Simulation summary

Calculations on PtMg3 [Pm-3m] with TM (remark: doubtful) yield a 589 nm extinction coefficient of 4.032.
With MGGAC, we obtain for TaNbFe4Pt2 [P4/mmm] (1 + 1 superlattice) a DOS near EF (about ±0.4 eV) of 0.558 states/eV per atom, a spin polarization P close to the Fermi level of -62.51 % and a largest local spin magnetic moment μ_spin of 2.106 μ_B.
Calculations on FrKAg2Te2 [P-3m1, #164] with MS-B86bl yield a harmonic mean of the directional hole effective masses of 0.131 m_e.
Calculations on TiNb2Cd [P4_2/mmc, #131] with HISS yield a volume of 18.0 Å³ per atom.
Calculations on BaSrFe2Co2P4 [C222] (2 + 2 superlattice) with MACE-MPA-0 (machine-learned potential) yield a formation energy per atom of -0.83 eV/atom.
Calculations on Ca2La2Zn2Al [R-3m, #166] (2 + 2 superlattice) with PET-OMat-S (machine-learned potential) yield an elastic stiffness c44 of 5.11 GPa, a highest phonon frequency at q = 0 for the cell used in the calculation of 220.2 1/cm, a Poisson's ratio (Voigt–Reuss–Hill average) of 0.346, a longitudinal wave velocity of the polycrystalline aggregate of 3.198 km/s, an isotropic aggregate VS of 1.552 km/s and a ΘD (elastic) of 169.5 K.
With DFT-LDA, we obtain for Fe4Co2SiGe [P-4m2] (1 + 1 superlattice) a calculated bandgap energy of 0.00 eV.
With DFT (PBEsol), we obtain for OsRuN4 [Pmn2_1, #31] (2 + 2 superlattice) a formation energy per atom of 0.26 eV/atom.
Calculations on CoGe2 [I4/mcm] with DFT (r2SCAN) yield a volume of 13.7 Å³ per atom.
With hybrid DFT (HSE06), we obtain for Ni8N [Fm-3m, #225] a total magnetic moment per atom of 0.57 μB/atom.
Calculations on TiPtGeSi [Pm, #6] with DFT (PBEsol) yield a calculated density of 9.228 g/cm^3, a nearest-neighbor distance averaged over all atoms of 2.525 angstrom, an a of 6.119 angstrom, a b lattice parameter of 3.079 angstrom, a lattice constant c of 6.566 angstrom and a lattice parameter β (conventional cell) of 91.66 °.
With PET-MAD-S 1.6 (machine-learned potential), we obtain for BaGa3Ge [I4mm, #107] a formation energy per atom of -0.48 eV/atom.
Calculations on CsKCAs2 [Cm] (3 + 3 superlattice) with DD-r2SCANH yield a calculated bandgap energy of 2.77 eV.
With DFT (PBEsol), we obtain for Ti2Co4CuRh [P4/mmm, #123] (2 + 2 superlattice) a volume of 11.6 Å³ per atom.
Calculations on Au2AgIn [Pmmn, #59] with DFT (PBEsol) yield a calculated bandgap energy of 0.00 eV.
Calculations on Ba2Sr2Pt2AuZn [P-6m2, #187] (2 + 2 superlattice) with DFT (PBEsol) yield a DOS near EF (about ±0.4 eV) of 0.670 states/eV per atom.
Calculations on Nb2Ta2Co6AgIr [R3m, #160] (2 + 2 superlattice) with MACE-MPA-0 (machine-learned potential) yield a volume of 13.8 Å³ per atom.
With HSE06+D3, we obtain for AgPO2 [Pm, #6] a volume of 15.6 Å³ per atom.
Calculations on FeCoZnSi [Pmma] (2 + 2 superlattice) with PET-OMat-S (machine-learned potential) yield a B0 of 175 GPa.
Calculations on MoWAg2CuAl3 [P4mm, #99] (1 + 1 superlattice) with DFT-LDA (remark: doubtful: the average over energy may be far from the value at the Fermi level itself, and can even change the other way) yield a DOS near EF (about ±0.4 eV) of 0.617 states/eV per atom.
With DFT (PBEsol), we obtain for CsRbCaMgSb2 [Pm, #6] (2 + 2 superlattice) a formation energy per atom of -0.71 eV/atom.
With DFT (r2SCAN), we obtain for ordered Ta0.5Nb0.5Co4Cu [P-4m2, #115] (2 + 2 superlattice) a total magnetic moment per atom of 0.91 μB/atom.
Calculations on ordered Cd0.75Mg0.25Se0.5S0.5 [R3m, #160] (2 + 2 superlattice) with DFT (r2SCAN) yield a formation energy per atom of -0.96 eV/atom.
Calculations on LaYTa2O8 [Cm, #8] (1 + 1 superlattice) with hybrid DFT (HSE06) yield a La–neighbour distance averaged over the 9 closest atoms of 2.626 angstrom and an Y–neighbour distance averaged over the 9 closest atoms of 2.586 angstrom.
Calculations on ordered BaMg0.75Cd0.25 [Im-3m, #229] with r2SCAN+SOC yield a DOS near EF (about ±0.4 eV) of 0.910 states/eV per atom.
With DFT (PBEsol), we obtain for Sr2Ag2AsBi [P3m1, #156] a calculated density of 7.021 g/cm^3, a nearest-neighbor distance averaged over all atoms of 2.918 angstrom, an a of 4.687 angstrom, a lattice constant c of 8.389 angstrom and an As–neighbour distance averaged over the 3 closest atoms of 2.710 angstrom.
Calculations on Ti4MnCr [Cmme, #67] (2 + 2 superlattice) with DFT (r2SCAN) yield a DOS near EF (about ±0.4 eV) of 1.056 states/eV per atom, a spin polarization P close to the Fermi level of -10.07 % and a largest local spin magnetic moment μ_spin of 2.522 μ_B.
Calculations on LaYAu2O4 [P-6m2, #187] (2 + 2 superlattice) with DFT (PBEsol) yield a formation energy per atom of -2.24 eV/atom.
With DFT (r2SCAN), we obtain for Pb2CdSnSe2S2 [P2/m, #10] (2 + 2 superlattice) a calculated density of 6.986 g/cm^3, a nearest-neighbor distance averaged over all atoms of 2.896 angstrom, an a of 7.264 angstrom, a b lattice parameter of 4.170 angstrom, a lattice constant c of 13.84 angstrom and a lattice parameter β (conventional cell) of 100.2 °.
With PET-OMat-S (machine-learned potential), we obtain for Ni2MnFe [P4/mmm, #123] (1 + 1 superlattice) (remark: not the ground state) a B0 of 92 GPa.
As measured, Ru (P63/mmc) has a band gap of 0 eV (a metal, no gap). With hybrid DFT (HSE06), we obtain for hcp ruthenium metal [P6_3/mmc, #194] a calculated bandgap energy of 0.00 eV.
With rev-vdW-DF2, we obtain for Sn4S5Se2Te [P3m1] a DOS near EF (about ±0.4 eV) of 0.189 states/eV per atom.